Computed values

ZnSe (I-4m2), neutral O interstitial, under +1.2% of biaxial strain in the (001) plane, 32-atom cell, Se-rich
functional: r2SCAN+D3(BJ)
remark: doubtful: it includes the strain energy of another functional's geometry
formation enthalpy: 0.17 eV

gallium scandium aluminum phosphide Ga4ScAl3P8 (#42)
functional: DFT (PBE)
remark: doubtful: it includes the strain energy of another functional's geometry
heat of formation: -0.54 eV atom⁻¹

W3MoGeSi7 (#107), V_Si^× defect (next to 1 Ge, 4 Si and 5 W), 24-atom cell, from the pure elements
functional: r2SCAN meta-GGA
remark: doubtful: it includes the strain energy of another functional's geometry
formation enthalpy: 2.75 eV

zinc-blende CdTe (F-43m)
functional: HSE06@PBE
calculated largest gap near E_F: 1.552 eV
calculated ε(lowest unoccupied) − ε(highest occupied): 1.552 eV
experiment: band gap 1.44 eV

potassium iron trifluoride (#140), V_K^× defect, 30-atom cell
functional: r2SCAN meta-GGA
remark: doubtful: the cells may be in different spin or electronic states, so their differences needn't come from the stated change
DOS within ~0.4 eV of E_F: 0.333 states/eV per atom

W2Mo2Se3Te5 (#156), V_Se^× defect (site 2 of 3), 36-atom cell, from the pure elements
functional: PET-OMat-S (machine-learned potential)
remark: doubtful: it includes the strain energy of another functional's geometry
formation enthalpy: 3.40 eV

orthorhombic sodium tantalum oxide(001) surface (#62), 8.2 Å film
functional: DFT (PBEsol)
surface energy per unit area: 1.27 J/m^2

barium hafnium sulfide(11-20) surface (#156), 8.9 Å film
functional: r2SCAN+rVV10
calculated E_g^dir: 2.162 eV

ZrAsBr (#156)
functional: PBE+D3(BJ)
B_0: 32 GPa

Al5GeH18 (Cm), middle pair
functional: rSCAN
remark: doubtful: it includes the strain energy of another functional's geometry
pairwise interaction energy ΔE_int (positive = repulsive): -0.643 eV

rock-salt niobium monocarbide(001) surface, 13.4 Å film
functional: RPBE
DOS within ~0.2 eV of E_F: 0.342 states/eV per atom

α-PbO (P4/nmm)
functional: r2SCAN+rVV10
mean atomic volume: 19.7 Å3/atom
experiment: volume 19.64 Å³/atom (diffraction)

cubic lead(II) fluoride, Sb_Pb defect, 1 in 8
functional: DFT (PBEsol)
net μ_spin per cell: 1 μB
largest atomic spin magnetic moment: 0.306 μB

cobalt hafnium silicide Co2HfSi2 (#139), Ni_Co defect, 1 in 10
functional: MACE-MPA-0 (machine-learned potential)
substitution energy: -0.01 eV

strontium hafnium titanium oxide Sr2HfTiO6 (#87)
functional: DFT (PBE)
ε_∞ (isotropic average): 5.195
zero-frequency electronic refractive index (directional average): 2.279
extraordinary minus ordinary refractive index: 0.015

Mg2Cd2Zn2S5O (#8)
functional: DFT (PBE)
heat of formation: -1.03 eV atom⁻¹

wurtzite indium(III) phosphide(10-10) surface, 3.6 Å film
functional: PBE+D3
IP: 5.13 eV
experiment: InP (F-43m): ionisation energy 5.7 eV (photoemission threshold)

Fe-Co-Pd compound FeCo2Pd2 (#12), (001) facet, 10.4 Å film
functional: DFT (PBEsol)
calculated band gap: 0.00 eV

hafnium monosilicide(10-10) surface (#194), 9.6 Å film
functional: DFT (PBEsol)
mean nearest-neighbour distance: 2.653 Å
distance between the top and bottom atomic planes of the slab: 8.244 Å
minimum interatomic distance: 2.643 Å

In2SeS (#156), two-dimensional structure, 2 layers
functional: PET-MAD-S 1.6+D3(BJ) (machine-learned potential)
cleavage energy E_cl: 0.30 J/m^2

bismuth oxysulfide(101) surface (#139), 10.9 Å film
functional: DFT (PBEsol)
electron affinity χ: 3.15 eV

rock-salt chromium mononitride(110) surface, 8.6 Å film
functional: DFT (PBEsol)
remark: not the ground state; doubtful: the cells may be in different spin or electronic states, so their differences needn't come from the stated change
net magnetic moment μ: 0.21 μ_B/atom

wolframite-type ScTaO4 (P2/c)
functional: DFT (PBE)
minimum interatomic distance: 1.909 Å

niobium subcarbide(11-20) surface (#164), 7.8 Å film
functional: DFT (PBE)
surface energy per unit area: 2.97 J/m^2